Simulation summary

crystal, space group, system, observed, theory, remark, result
Na12O4BrClI2, I4/mmm, -, -, GGA-PBE, -, density 2.913 g/cc; average nearest-neighbor distance 2.507 Å; lattice constant a 6.588 Å; cell length c 18.63 Å; mean Br–neighbor distance (12 nearest neighbors) 3.260 Å; mean Cl–neighbor distance (12 nearest neighbors) 3.246 Å
LuF3, P-3m1, "Y replacing Lu (YLu), 1 in 9", -, HSE06@PBE, -, calculated maximum bandgap in the neighbourhood of the Fermi energy 9.810 eV; calculated occupied-unoccupied gap 9.810 eV
IrPtCu2Al8, P422, -, -, WC, -, N(E) within ~0.4 eV of E_F 0.376 states/eV per atom
Sn4S5Se3, Cm, -, -, SevenNet-l3i5 (machine-learned potential), -, volume per atom 26.0 Å³/atom
dhcp Co, P63/mmc, "(0001) surface, 9.9 Å film", -, GGA-PBEsol, -, magnetic moment per atom 1.70 μB/atom
(001)-oriented baddeleyite-type NbNO surface, -, 5.1 Å film, -, GGA-PBE, -, surface formation energy 1.10 J m⁻²
In2AlP2Sb, Imm2, "(100) surface, 6.3 Å film", -, GGA-PBEsol, -, E_vac − E_VBM 4.92 eV
InAl3As3Sb, Cm, -, -, GGA-PBEsol, -, volume per atom 25.6 Å³/atom
Au5CuSn6, P-3m1, "neutral vacant Sn site (VSn) (site 1 of 3), 36-atom cell, from the pure elements", -, GGA-PBEsol, doubtful, energy of formation 1.44 eV
Hg4Te3S, P-43m, -, -, Stillinger-Weber (force field), -, volume per atom 31.3 Å³/atom
BaPbTi2O6, I4mm, "In replacing Ti (InTi), 1 in 6", -, GGA-PBE, doubtful: it includes the strain energy of another functional's geometry, substitution energy 6.49 eV
Na2PdC2, P-3m1, "(11-20) surface, 4.5 Å film", -, r²SCAN, -, E_vac − E_VBM 3.25 eV
SnMoS2Se2, Cm, "free-standing 2D crystal, 2 layers", -, r²SCAN, -, calculated VBM–CBM gap 0.00 eV
WS2, P63/mmc, -, volume = 17.68 Å³/atom (diffraction), r2SCAN+rVV10, -, volume per atom 18.1 Å³/atom
layered hexagonal AlN, P63/mmc, "(11-20) surface, 8.3 Å film", "AlN (P63mc): ionisation energy = 9.5 eV (air-exposed epitaxial film, unchanged after sputter and anneal, synchrotron ARUPS)", r2SCAN+D3(BJ), -, E_vac − E_VBM 4.89 eV
WSSe, P3m1, "free-standing 2D crystal, 3 layers", -, GGA-PBEsol, doubtful, EA 4.00 eV
MoReS4, C2/m, "free-standing 2D crystal, 1 layer", -, r2SCAN+D3(BJ), -, WF 4.56 eV
(11-20)-oriented CeTiS2 surface, R-3m, 3.7 Å film, -, GGA-PBEsol, -, WF 2.95 eV
HfZrO4, Pc, -, -, GGA-PBE, -, mean Hf–neighbor distance (7 nearest neighbors) 2.158 Å; mean Zr–neighbor distance (7 nearest neighbors) 2.178 Å
Mn2SbPSe6, R3, "sheet, 1 layer", -, r²SCAN, -, magnetic moment per atom 0.80 μB/atom
Li4Cl3Br, R-3m, -, -, PET-OMat-S (machine-learned potential), -, lowest zone-center optical phonon frequency (negative if imaginary) 59.29 cm-1
K2Na3Ag3Se4, Cm, -, -, SevenNet-0 (machine-learned potential), -, volume per atom 29.3 Å³/atom
WNi, P4/mmm, "neutral vacant W site (VW), 32-atom cell, W-rich", -, rev-vdW-DF2, doubtful: it includes the strain energy of another functional's geometry, energy of formation 1.72 eV
scheelite SrWO4, I41/a, "P replacing O (PO), 1 in 16", -, r²SCAN, -, lattice constant a 5.522 Å; cell length c 12.32 Å; avg. dopant–NN distance 2.254 Å; relative change in volume per atom 6.570 %
(001)-oriented B27 TiSi surface, -, 5.0 Å film, -, GGA-PBEsol, -, WF 4.36 eV
YAl2Si2, P-3m1, "(11-20) surface, 8.4 Å film", -, GGA-PBEsol, -, average nearest-neighbor distance 2.563 Å; slab thickness between the outermost nuclei 6.589 Å; minimum atomic pair distance r_min 2.482 Å
(100)-oriented T′-phase La2CuO4 surface, -, 8.0 Å film, -, GGA-PBEsol, doubtful: it includes the strain energy of another functional's geometry, surface formation energy 1.22 J m⁻²
RuCoZnGe, F-43m, -, -, GGA-PBE, doubtful: it includes the strain energy of another functional's geometry, formation energy -0.12 eV/atom
Hf2SSe2Te, P3m1, -, -, PBE+D3(BJ), -, lattice constant a 3.623 Å; cell length c 12.70 Å
Ga2AlAsSb2, P3m1, -, -, GGA-PBE, without LO-TO splitting, highest-frequency Γ mode without LO–TO splitting 343 cm-1
SnGeBi4Te8, P-1, -, -, vdW-DF-C09, -, calculated maximum bandgap in the neighbourhood of the Fermi energy 0.605 eV; calculated occupied-unoccupied gap 0.605 eV
Al3B5N8, Cm, "neutral vacant B site (VB) (site 4 of 5), 32-atom cell, from the pure elements", -, GGA-PBE, doubtful: it includes the strain energy of another functional's geometry, energy of formation 7.25 eV